DFT results

Stillinger-Weber (force field) gives wurtzite ZnSe [P63mc] (+1% uniaxial strain along [11-20]) an elastic strain energy of 0.537 meV atom⁻¹ and a uniaxial stress (tension positive) of 0.784 GPa.
HSE06 predicts that Hf₂Mo₃Cr [R3̄m] has a V/N of 17.0 Å3/atom.
HISS predicts that Cd₂HgZnTe₄ [P3m1] has a min. optical phonon freq. at Γ (imag. as negative) of 23.47 cm^-1.
SCAN+rVV10 predicts that In2PdNi [P4/mmm] (+6.75% shear strain between [001] and [100]) has a computed band gap of 0.00 eV.
PBEsol predicts that Cu₂ZnGeSeSTe₂ [Cm] has a V/N of 23.0 Å3/atom.
PBEsol gives Na₂In₃Cl₅ [C2/m] a formation energy of -1.19 eV/atom.
r2SCAN gives FePt₃ [P4/mmm] a formation energy of -0.30 eV/atom. Experimentally, FePt3 (Pm-3m) has a formation enthalpy of -82.78 kJ/mol, or -0.2145 eV/atom (high-temperature direct synthesis calorimetry).
r2SCAN gives MgFePt₂ [P4/mmm] (+1% (001) biaxial strain, out-of-plane dimension fixed) a min. optical phonon freq. at Γ (imag. as negative) of 74.12 cm^-1.